{"formula": "Al₂SiO₅", "sg": "Pnnm, #58", "case": "germanium at the aluminum position (Ge_Al) (6-fold site), substitution level 1/8", "xc": "GGA-PBEsol", "cell length a [Å]": 7.835, "lattice parameter b [Å]": 7.969, "c-axis length [Å]": 5.665, "mean dopant–neighbour distance over the 6 closest atoms [Å]": 2.082, "relative change in volume per atom [%]": 2.571}
{"formula": "Ga₃Al₂As₄Sb", "sg": "Cm, #8", "case": "silicon at the gallium position (Si_Ga) (site 3 of 3), substitution level 1/9", "xc": "GGA-PBE", "calculated E_gap (HOMO-LUMO) [eV]": 0.000}
{"formula": "Ta₂VCN₂", "sg": "Amm2, #38", "case": "(0 1 0) surface plane, slab thickness = 8.9 Å", "xc": "MACE-MPA-0 (machine-learned potential)", "E_surf [J/m²]": 2.7}
{"formula": "CeRuPO", "sg": "P4/nmm", "case": "N substituting for O, 12.5% N", "xc": "GGA-PBEsol", "largest single-site spin moment (m_max) [μB]": 0.436}
{"formula": "beta-BaZn₂P₂", "case": "(1 0 0) surface plane, slab thickness = 4.0 Å", "xc": "AM05", "ionization potential [eV]": 3.3, "experiment": "BaZn2P2 (I4/mmm): ionisation energy = 4.9 eV (powder, photoelectron yield spectroscopy)"}
{"formula": "CdZn₄S₄Te", "sg": "R3m, #160", "case": "(11-20) surface plane, slab thickness = 8.0 Å", "xc": "GGA-PBE", "electron affinity (EA) [eV]": 3.8}
{"formula": "Sc3InN4", "sg": "Pm-3m", "xc": "GGA-PBEsol", "volume [Å³/atom]": 12}
{"formula": "NiIrSi₂", "sg": "Pmn2₁, #31", "case": "(1 0 0) surface plane, slab thickness = 3.4 Å", "xc": "GGA-PBEsol", "density of states within about 0.2 eV of the Fermi energy [states/eV per atom]": 0.707}